Formula, Symmetry, System, Functional, Remark, Result, experiment
TlI (thallium iodide), Fm-3m, -, r²SCAN, -, theoretical density 6.276 g/cm³; average distance from each atom to its closest neighbor 3.526 Å; lattice parameter along the a axis 7.052 Å; I-site bond length averaged over the 6 nearest neighbours 3.526 Å, TlI (Cmcm): density = 7098 kg/m³ (288 K)
Ti2Si, P63/mmc, -, PET-OMat-S (machine-learned potential), -, cell volume per atom 15 Å^3/atom, -
gamma-TiCu, P4/nmm, "+2.4% biaxial strain in the (100) plane, other dimensions held", GGA-PBEsol, -, calculated bandgap energy 0.0 eV, -
Mo2W2NbC5, P3m1, -, r²SCAN, -, cell volume per atom 11 Å^3/atom, -
RhLaGe3, I4mm, -, HSE, -, cell volume per atom 20 Å^3/atom, -
GaInPSb, R3m, +3.6% uniaxial strain along [0001], r²SCAN, -, lattice parameter along the a axis 4.222 Å; unit-cell edge length c 43.47 Å; theoretical density 5.009 g/cm³; average distance from each atom to its closest neighbor 2.599 Å; shortest Ga–neighbor distance in the first coordination shell 2.540 Å; longest center-to-vertex distance in the Ga coordination polyhedron 2.729 Å, -
Al4Ru5Ta, P4/mmm, -, r²SCAN, -, lowest ω_opt(Γ) (< 0 if imaginary) 69.69 cm^-1, -
AlCuMo2, P4/mmm, on the lattice of Ti2CuAl, r²SCAN, -, lowest ω_opt(Γ) (< 0 if imaginary) 125.3 cm^-1, -
Fe3Si, I4/mmm, -, GGA-PBEsol, -, net magnetization 1.2 μ_B/atom, "Fe3Si (D0_3, Fm-3m): saturation moment per atom = 1.27 μB (6.5 K, bulk, prepared at 800 C)"
Au4S4IBr3, P1, -, rVV10, -, cell volume per atom 27 Å^3/atom, -
KSrP, R-3m, -, r²SCAN, without LO-TO splitting, highest Γ-point phonon frequency 252 cm^-1, -
CaBa2Se3, P-3m1, -, N12, -, C13 28.73 GPa; C33 67.97 GPa; C44 30.45 GPa; Poisson's ratio (Voigt–Reuss–Hill average) 0.257; longitudinal sound velocity v_l (polycrystalline) 3.892 km s⁻¹; aggregate shear-wave velocity V_S 2.227 km s⁻¹, -
MoTa5, P2/m, -, PET-MAD-S 1.6 (machine-learned potential), -, cell volume per atom 18 Å^3/atom, -
Rh3Ga2Al, P4/mmm, -, PET-OMat-S (machine-learned potential), -, lowest ω_opt(Γ) (< 0 if imaginary) 84.38 cm^-1, -
SrPb2S3, P-3m1, -, r²SCAN, -, cell volume per atom 27 Å^3/atom, -
AlIn4Sb5, R3m, -, HSE, -, theoretical density 5.368 g/cm³; average distance from each atom to its closest neighbor 2.781 Å; lattice parameter along the a axis 4.577 Å; unit-cell edge length c 56.02 Å; Sb-site bond length averaged over the 4 nearest neighbours 2.803 Å, -
InAl3Si2S2, C2, -, GGA-PBEsol, -, "orientationally averaged electronic relative permittivity ε_r,∞ 10.70; orientationally averaged refractive index in the long-wavelength limit 3.271", -
La4Ba2S5O3, Cm, -, ωB97X, doubtful: it includes the strain energy of another functional's geometry, mixing enthalpy with respect to Fd-3m BaLa2O4 and Fd-3m BaLa2S4 37.74 meV/atom, -
GaTi5, Cmmm, -, PET-OMat-S (machine-learned potential), -, largest normal-mode wavenumber at the simulation cell's Brillouin-zone center 246.2 cm^-1, -
Sc3Sb2S, Immm, -, TPSS, doubtful: it includes the strain energy of another functional's geometry, heat of formation -1.3 eV per atom, -
Sc2MnNi2Sn, P-3m1, -, AM05, -, net magnetization 0.6 μ_B/atom, -
CrC4, P4/mnc, -, PET-OMat-S (machine-learned potential), -, elastic Debye temperature θ_D 545.4 K, -
zinc-blende boron phosphide, F-43m, -, GFN1-xTB (tight binding), -, cell volume per atom 12 Å^3/atom, volume = 11.77 Å³/atom (diffraction)
CsScS2, P63/mmc, -4.5% uniaxial strain along [1-100], MACE-MPA-0+D3(BJ) (machine-learned potential), without LO-TO splitting, highest Γ-point phonon frequency 390 cm^-1, -